Calculated properties

- AgSbS (space group Pnma), neutral Ag vacancy: r2SCAN+rVV10 change in net spin moment caused by a single vacancy 0.00 Bohr magnetons
- ZnCu2SiSe4 (space group Pmn21, No. 31): HSEsol calculated smallest direct gap 1.71 eV, crystallographic density Dx 5.36 g/cm^3, energy above the convex hull of competing phases -15 meV per atom; vs experiment: smallest direct gap = 2.35 eV (wurtz-stannite, 300 K), density = 5.22 g/cm³ (orthorhombic)
- MgBaO2 (space group P4/mmm, No. 123): r2SCAN shear elastic modulus 51 GPa, Young's modulus (Y) 129 GPa
- (211) IrLa16Si11 surface (space group P-4, No. 81): r2SCAN surface energy per unit area 1.0 J m⁻²
- Cs16IF15 (space group Fm-3m), (111) surface: r2SCAN surface energy per unit area 0.1 J m⁻²
- Ti4CN2 (space group Cmcm): r2SCAN crystallographic density Dx 5.19 g/cm^3, energy above the convex hull of competing phases 94 meV per atom, crystal binding energy relative to isolated atoms 6.56 eV atom⁻¹, DOS at EF 0.27 per eV per atom
- HgBiO3 (space group R3, No. 146): r2SCAN+rVV10 magnetic moment per atom 0.0 Bohr magnetons per atom
- Sb2F7 (space group P21/m, No. 11): r2SCAN+rVV10 bulk modulus K 26 GPa
- Sn3AgK3Se8 (space group P4/nbm, No. 125): r2SCAN calculated bandgap 1.5 eV; vs experiment: band gap = 1.8 eV
- In5NiEu (space group P4/mmm, No. 123), Si interstitial defect: r2SCAN (remark: with the framework broken) E_bind (single Si interstitial) -0.85 eV
- Be2ZnSe3 (space group Cc, No. 9): HSE06 calculated bandgap 3.5 eV
- TlSb15Br48 (space group Cm): HSE06+D3 magnetic moment per atom 0.0 Bohr magnetons per atom
- ilmenite-type MgGeO3: r2SCAN crystallographic density Dx 4.96 g/cm^3, energy above the convex hull of competing phases 9 meV per atom, crystal binding energy relative to isolated atoms 5.16 eV atom⁻¹; vs experiment: density = 4.97 g/cm³ (ilmenite)
- Sc5Ru3 (space group P63/mcm): PBEsol ΔHf -0.4 eV atom⁻¹
- Ni28Si42O (space group P1), no spin: r2SCAN ΔHf -0.4 eV atom⁻¹
- ZnBa3O4 (space group Pnma, No. 62): HSE06 calculated bandgap 4.3 eV
- YMoN2 (space group Pnma): r2SCAN equilibrium crystal shape (ECS) elongation 1.07, flatness of the Wulff polyhedron 1.03, fractional area of the dominant set of symmetry-equivalent faces on the Wulff polyhedron 24 %, mean surface energy of the equilibrium morphology 1.872 J m⁻², formation energy at a particle size of 5 nm -1.135 eV atom⁻¹, ECS sphericity 0.95
- NbTa2Se2S4 (space group Cm, No. 8): r2SCAN atomic volume 22 Å^3/atom
- SrLiP (space group P63/mmc, No. 194): HSE06 ΔHf -1.1 eV atom⁻¹
- InCsP2S7 (space group C2, No. 5): a calculation of effective masses (r2SCAN on HSE06's structure, without spin-orbit coupling) absolute CBM offset between spin channels 0.00 eV, splitting between the lowest and next conduction bands at the conduction band minimum 0.75 eV, closest approach in energy of the top valence band to the next lower band around the VBM 0.18 eV, minimum eigenvalue of the hole effective-mass tensor 1.22 mₑ, largest principal effective mass of holes 12.03 mₑ, energy separation between the VBM and the opposite-spin valence band edge 0.00 eV
- Sc2CSb (space group P63/mmc, No. 194): r2SCAN ΔHf -0.9 eV atom⁻¹
- (101) Al4Ag8Tb surface (space group I4/mmm, No. 139): r2SCAN surface energy per unit area 1.1 J m⁻²
- (001) PdNa2F4 surface (space group P21/c, No. 14): r2SCAN+rVV10 (remark: about 0.6 eV more on a face of like energy) semi-local DFT electron affinity (EA) 3.47 eV, ionization potential (semilocal DFT) 5.20 eV
- Ag2Ga2SeS3 (space group C2): GLLB-SC calculated Eg,dir − Eg (GLLB-SC) 0.00 eV